DFT results

| Formula | Symmetry | System | experiment | Method | Remark | Result |
|---|---|---|---|---|---|---|
| CdHgSSe | R3m | (11-20) facet, 6.4 Å film | - | DFT (PBEsol) | - | ionization potential 5.6 eV |
| Mg<sub>12</sub>Zn<sub>4</sub>Te<sub>15</sub>I | R3m | - | - | LDA+U | doubtful | highest spin magnetic moment among all atomic sites 0.000 μ_B |
| NaLaTe<sub>2</sub> | R-3m | (10-10) facet, 5.3 Å film | - | HSE06@PBE | - | calculated direct gap E<sub>g</sub>,dir 1.742 eV |
| rock-salt calcium selenide | Fm-3m | Bi substituting for Ca, 1 in 16 | - | DFT-LDA | doubtful | cell spin magnetic moment 0.000 μ_B; highest spin magnetic moment among all atomic sites 0.000 μ_B |
| MgCd2ZnSe4 | I-4 | neutral Mg-on-Zn antisite, 32-atom cell, from the pure elements | - | PBEsol+D3 | doubtful: it includes the strain energy of another functional's geometry | ΔE<sub>f</sub> -1.5 eV |
| GaAlN<sub>2</sub> | C222 | Hg substituting for Al, under -0.5% of biaxial strain in the (110) plane ({100} on the underlying cubic axes), 1 in 8 | - | DFT (PBE) | - | unit-cell edge length a 4.458 angstrom; cell length b 4.609 angstrom; c 4.440 angstrom; average of the 4 shortest interatomic distances from the doping site 2.226 angstrom; ΔV/V (per-atom volumes) 2.363 % |
| W<sub>3</sub>MoSe<sub>4</sub>Te<sub>4</sub> | Pm | neutral vacant Te site (site 1 of 4), 24-atom cell | - | HSE06 hybrid DFT | - | calculated ε(lowest unoccupied) − ε(highest occupied) 0.180 eV |
| CdHgS<sub>2</sub> | - | (11-20) film, about 8 Å thick ({110} on the underlying cubic axes) | - | DFT (PBE) | - | ionization potential 5.8 eV |
| BiSbTe<sub>3</sub> | R3m | - | - | r2SCAN+D4 | doubtful: it includes the strain energy of another functional's geometry | ΔE<sub>f</sub> -0.2 eV/atom |
| WMoS<sub>2</sub>Se<sub>2</sub> | Pm | Re substituting for Mo (site 2 of 2), 12.5% Re | WMoS2Se2 (alloy, P63/mmc): optical gap 1.74 eV (nanostructure, UV-Vis absorbance) | GFN1-xTB (tight binding) | - | calculated widest gap in the density of states around E<sub>F</sub> 0.738 eV; calculated ε(lowest unoccupied) − ε(highest occupied) 0.000 eV |
| WCo | P-6m2 | (11-20) surface, 4.0 Å film | - | r2SCAN meta-GGA | - | D(E) averaged from about 0.2 eV below to about 0.2 eV above E<sub>F</sub> 0.660 states/eV per atom; spin polarisation in the vicinity of the Fermi level 17.41 %; highest spin magnetic moment among all atomic sites 1.641 μ_B |
| L12 TiPd<sub>3</sub> | - | (111) facet, 6.7 Å film | - | DFT (PBEsol) | - | electron work function 5.0 eV |